DFT results

Sc4Co2Cu (space group R-3m, rhombohedral) was studied in DFT (PBEsol), where its D(E) averaged from about 0.2 eV below to about 0.2 eV above EF equals 0.709 states/eV per atom.

Within hybrid DFT (HSE06), the (100) TaNb5W2 surface (space group I4/mmm, tetragonal) (6.9 Å thick layer) is found to have a vacuum work function of 4.75 eV.

The (11-20) surface of MgCd3SeTe3 (space group P3m1) (11.3 Å film) was studied in DFT (r2SCAN), where its calculated band-gap energy equals 1.95 eV.

Within r2SCAN+rVV10, a neutral Pd vacancy in Zr3PdZn2 (space group P4/mmm) (24-atom cell, from the pure elements) is found to have an E_f of 2.33 eV.

A magnesium-for-zinc substitution in ZnO2 (space group Pa-3, cubic) (dopant: Mg, 25%) was studied in GW (G₀W₀@r2SCAN), where its calculated largest gap near EF equals 5.649 eV and its calculated energy gap between occupied and unoccupied states equals 5.649 eV. Measurements on ZnO2 (Pa-3) find a band gap of 4.5 eV (nanostructure, optical measurement).

Within BEEF-vdW, Hf2TaTiV4Ge4 (space group Amm2, orthorhombic) (remark: doubtful: it includes the strain energy of another functional's geometry) is found to have an energy relative to the composition-weighted average of HfTiV2Ge2 and HfTaV2Ge2 in their Cmcm forms of -8.387 meV per atom.

Within DFT (PBEsol), a tin-for-rhodium substitution in PuRh3 (space group Pm-3m, cubic) (1 of 24 replaced) (remark: doubtful: the cells may be in different spin or electronic states, so their differences needn't come from the stated change) is found to have a substitutional energy of -8.75 eV.

Within TM, Hf substituting for Y in MgY2Rh4P3 (space group C222) (1 in 6) is found to have a D(E) averaged from about 0.4 eV below to about 0.4 eV above EF of 0.452 states/eV per atom.

Within DFT (r2SCAN), YHfSb (space group P4/nmm, tetragonal) is found to have an a of 4.286 Å, a unit-cell parameter c of 8.175 Å, a density of 8.607 g/cm3, a nearest-neighbor distance averaged over all atoms of 3.059 Å and a shortest interatomic distance d_min of 3.030 Å.

Cs2Rb2K4Pd3PtTe8 (space group P1, triclinic) was studied in rev-vdW-DF2 (remark: doubtful), where its effective mass of electrons equals 0.45 m_0.

A two-dimensional structure of Ge2SbSe3 (space group P21/m, monoclinic) (2-layer) was studied in rMS-RPBEl, where its vacuum work function equals 4.87 eV.

Ga substituting for Al (site 6 of 6) in PtNiCu2Al6 (space group P3m1) (1 in 24) was studied in DFT (r2SCAN), where its substitutional energy equals 0.38 eV.